Computed values

Formula & Space group & System & expt. & Method & Remark & Result \\
\hline
Sr$_3$Ag$_2$Zn$_2$Sb$_4$ & P$\bar{3}$m1 & - & - & PBEsol & - & density of states within about 0.4 eV of the Fermi level 0.113 states/eV per atom \\
Cr$_2$Se$_3$ & P$\bar{3}$1c & +3% biaxial strain in the (0001) plane, other dimensions held & unstrained Cr2Se3 (R-3): ordered moment = 2.6 μB (for Cr, 6.5 K, quoted from the magnetic structure study of Adachi et al.) & r²SCAN & - & density of states within about 0.4 eV of the Fermi level 0.169 states/eV per atom; spin polarisation near the Fermi level 86.01 %; largest spin moment on one atom 3.291 μB; energy relative to the unstrained cell 16.97 meV/atom; mean in-plane stress, positive in tension 4.228 GPa \\
Hf2Zr2Pt3Au & Amm2 & - & - & PBEsol & - & density of states within about 0.4 eV of the Fermi level 0.835 states/eV per atom; energy relative to the I4mm order -8.031 meV/atom \\
ZrMnPt$_2$ & Pmmm & +1% biaxial strain in the (001) plane, other dimensions held & - & r²SCAN & not the ground state & density of states within about 0.4 eV of the Fermi level 0.732 states/eV per atom; largest spin moment on one atom 3.591 μB \\
Pb$_5$Si$_{10}$C & P3m1 & on the lattice of Sn5Si10C & - & HSE06 & - & density of states within about 0.4 eV of the Fermi level 0.199 states/eV per atom \\
Hf$_3$FeCo$_2$ & P$\bar{3}$m1 & - & - & PBEsol & - & density of states within about 0.4 eV of the Fermi level 0.784 states/eV per atom; spin polarisation near the Fermi level 9.01 %; largest spin moment on one atom 0.835 μB \\
Ni$_6$Pd$_2$Sn$_3$Sb & Pmm2 & -0.5% uniaxial strain along [001] & - & PBEsol & - & density of states within about 0.4 eV of the Fermi level 0.648 states/eV per atom; energy relative to the unstrained cell 0.190 meV/atom; uniaxial stress, positive in tension -0.736 GPa \\
FeCu$_2$ & P2$_1$/m & - & - & BEEF-vdW & not the ground state & density of states within about 0.4 eV of the Fermi level 1.006 states/eV per atom; largest spin moment on one atom 2.493 μB \\
Ta$_6$Pd$_7$ & R$\bar{3}$m & - & - & PBEsol & - & density of states within about 0.4 eV of the Fermi level 0.938 states/eV per atom; shear modulus (Hill average) 81.88 GPa; Young's modulus (Hill average) 219.6 GPa; elastic constant C11 380.0 GPa; elastic constant C12 167.7 GPa; elastic constant C13 143.8 GPa \\
TaV$_5$Nb & P$\bar{1}$ & at 20 GPa & - & SOGGA11 & - & density of states within about 0.4 eV of the Fermi level 1.375 states/eV per atom \\
CuAg$_3$Au$_3$In$_5$ & P3m1 & - & - & AM05 & - & density of states within about 0.4 eV of the Fermi level 0.377 states/eV per atom \\
Hf$_7$TiC$_2$N$_2$ & Pmm2 & - & - & SCAN & - & density of states within about 0.4 eV of the Fermi level 0.473 states/eV per atom \\
ScPtCo2 & P4/mmm & spins up-down-up-down & - & WC & - & density of states within about 0.4 eV of the Fermi level 1.326 states/eV per atom; largest spin moment on one atom 0.965 μB; energy relative to the parallel start 33.62 meV per Co atom \\
SrPdSn$_4$ & Cmcm & on the lattice of CaPdSn4 & - & r²SCAN & - & density of states within about 0.4 eV of the Fermi level 0.412 states/eV per atom \\
ZrSnTe$_{10}$ & Amm2 & at 8 GPa & - & MS-B86bl & - & density of states within about 0.4 eV of the Fermi level 0.431 states/eV per atom \\
MoSn$_3$S$_5$Se$_3$ & Cm & - & - & PBEsol & - & density of states within about 0.4 eV of the Fermi level 0.474 states/eV per atom \\